Calculated properties

[PBEsol+DMFT] trigonal Pt3Ti2ZrSi3 (P3m1, no. 156), biaxially strained by -2% in the (0001) plane: theoretical band gap = 0.97 eV
[HSE06+D3(BJ)] monoclinic ScCl3 (P2_1/c, no. 14), pressurized to 8 GPa: electron effective mass = 1.87 m_e
[EAM (force field)] tetragonal Fe3Ta2Zr (P4/mmm, no. 123) (remark: without LO-TO splitting): highest zone-center phonon = 248 cm-1
[AK13] orthorhombic Li12As2BiP (Imm2, no. 44) (remark: doubtful): hole mass (harmonic mean over directions) = 0.515 m_e
[SevenNet-0 (machine-learned potential)] AuRh7 (Fm-3m), +1.2% uniaxial strain along [110]: volume = 14.7 Å³/atom
[PBEsol] tetragonal LaSbO4 (I4_1/a, no. 88): volume = 14.1 Å³/atom
[HSE06] rhombohedral Sr2NaKCl6 (R3, no. 146), [11-20] axis strained uniaxially by +1.5%: theoretical smallest direct gap = 6.626 eV, energy relative to the unstrained cell = 0.397 meV/atom, uniaxial stress, positive in tension = 0.318 GPa
[PET-OMat-S (machine-learned potential)] tetragonal Zr4HfN4 (I4/m, no. 87): formation energy = -1.65 eV/atom
[HSE06] MgSn2Cl6 (C2/m): theoretical smallest direct gap = 4.278 eV, hole mass (harmonic mean over directions) = 2.031 m_e
[vdW-DF2] tetragonal GaTlLi2Se4 (I-42m, no. 121): hole mass (harmonic mean over directions) = 0.340 m_e
[PBEsol] Cs2SrCdSb2 (P-4m2) (remark: doubtful): static dielectric constant = 15.0
[HSE12s] tetragonal RuSrO3 (I4/mcm, no. 140): volume = 11.8 Å³/atom [lab value: RuSrO3 (Pnma): volume = 12.08 Å³/atom (diffraction)]
[N12] trigonal Hf2NbSiC4 (P3m1, no. 156): density of states within about 0.2 eV of the Fermi level = 0.397 states/eV per atom
[PBEsol+DMFT] tetragonal NiCoFe14 (I4/mmm, no. 139), biaxially strained by -1% in the (001) plane: largest lasting moment of a d shell in the paramagnet = 1.815 μB, largest instantaneous moment of a d shell = 2.357 μB
[r2SCAN+D3(BJ)] orthorhombic N (C222_1, no. 20), pressurized to 1 GPa: volume = 16.9 Å³/atom
[r²SCAN] Fe2IrRh3Pt3 (Cm), +0.5% biaxial strain in the (010) plane (remark: not the ground state): density of states within about 0.2 eV of the Fermi level = 1.042 states/eV per atom, spin polarisation near the Fermi level = -0.86 %, largest spin moment on one atom = 3.312 μB